Simulation summary

GGA-PBEsol predicts that Hg2Cd2Te3S (P1, triclinic) (remark: doubtful: it relaxed to a cell whose proportions differ from the given one's by over 8%) has a volume per atom of 31.9 Å³/atom.
PET-MAD-S 1.6 (machine-learned potential) predicts that AuAgCo4Zr6 (I4/mmm, tetragonal) (-0.5% strain applied along the [001] axis) has a volume per atom of 17.2 Å³/atom.
GGA-PBEsol gives Ga4AuAgPt2 (Pm, monoclinic) ((010) in-plane biaxial strain of +1%) a volume per atom of 16.5 Å³/atom.
PET-OMat-S+D3(BJ) (machine-learned potential) gives ZnCd5Se4Te2 (P3m1, trigonal) a volume per atom of 29.6 Å³/atom.
r²SCAN+SOC gives Al2Ag5 (I4/mmm, tetragonal) (2.5 GPa) a volume per atom of 16.1 Å³/atom.
GGA-PBEsol predicts that NiCoPt4 (P4/nmm, tetragonal) has a volume per atom of 13.6 Å³/atom.
DFT-LDA gives Sn2Y (Cmcm, orthorhombic) a volume per atom of 24.8 Å³/atom.
r²SCAN+SOC predicts that AlIn4Hf5 (P4/mmm, tetragonal) has a volume per atom of 20.7 Å³/atom.
WC predicts that Al2NP (R3m, rhombohedral) (6 GPa) has a volume per atom of 14.3 Å³/atom.
AM05 gives Ag4Sr (I4/mmm, tetragonal) ((100) in-plane biaxial strain of +1.6%) a volume per atom of 22.6 Å³/atom.
HSEsol predicts that Cu4NiRu5 (P3m1, trigonal) (remark: doubtful) has a volume per atom of 12.6 Å³/atom.
DFT-LDA gives LiO2Br (P42/ncm, tetragonal) (remark: doubtful: it relaxed to a cell whose proportions differ from the given one's by over 8%) a volume per atom of 12.3 Å³/atom.
r²SCAN gives In2Cd2O5 (R3m, rhombohedral) a volume per atom of 14.8 Å³/atom.
PET-MAD-S 1.6+D3(BJ) (machine-learned potential) predicts that HfSe2I2 (P-1, triclinic) has a volume per atom of 31.8 Å³/atom.
MACE-MPA-0 (machine-learned potential) gives BaZnPb2 (I4/mmm) (+1.5% uniaxial strain along [110]) a volume per atom of 31.4 Å³/atom.
MS0 gives SbSO (I4/mmm, tetragonal) a volume per atom of 17.5 Å³/atom.
HSE gives Ta4RhAl (I422) a volume per atom of 17.0 Å³/atom.
Experimentally, InTe (Fm-3m) has a volume of 29.22 Å³/atom (diffraction). r²SCAN predicts that tetragonal InTe (I4/mcm) has a volume per atom of 33.3 Å³/atom.
GGA-PBEsol gives Heusler AlCo2Ti (Fm-3m, cubic) a volume per atom of 11.9 Å³/atom.
r²SCAN+rVV10 predicts that Pb3MgSr2 (Cm, monoclinic) has a volume per atom of 31.9 Å³/atom.
r²SCAN+D3(BJ) predicts that ZnPd2Ca2 (Immm, orthorhombic) has a volume per atom of 20.7 Å³/atom.
r²SCAN predicts that Ga2AuTa (P4/mmm, tetragonal) has a volume per atom of 16.2 Å³/atom.
GGA-PBEsol gives Ru3PbBa2O9 (R-3m, rhombohedral) a volume per atom of 13.2 Å³/atom.
MACE-MPA-0 (machine-learned potential) gives NaCl-type plutonium monoarsenide a volume per atom of 25.2 Å³/atom.
r²SCAN gives Sn3Cu2Ag2Pd5 (Imm2, orthorhombic) (+1.2% strain applied along the [001] axis) a volume per atom of 16.3 Å³/atom.
SG4 predicts that Nb5Ti4 (P-3m1, trigonal) has a volume per atom of 17.0 Å³/atom.
PET-OMAD-S (machine-learned potential) predicts that V2Zr2Ge3 (C2/m, monoclinic) has a volume per atom of 16.6 Å³/atom.
HSE06+D3(BJ) predicts that C2I4O2Pt2 (C2/c, monoclinic) (1 GPa) has a volume per atom of 25.5 Å³/atom.
optB88-vdW gives MoTiCN (P4/mmm, tetragonal) a volume per atom of 10.2 Å³/atom.
SevenNet-l3i5 (machine-learned potential) predicts that VBaF6 (R-3m, rhombohedral) has a volume per atom of 14.9 Å³/atom.
DFT-LDA predicts that Nb5TaP6 (Amm2, orthorhombic) ((100) in-plane biaxial strain of -1%) has a volume per atom of 15.2 Å³/atom.
GGA-PBEsol predicts that SnIn3Au12 (P4/mmm, tetragonal) has a volume per atom of 18.1 Å³/atom.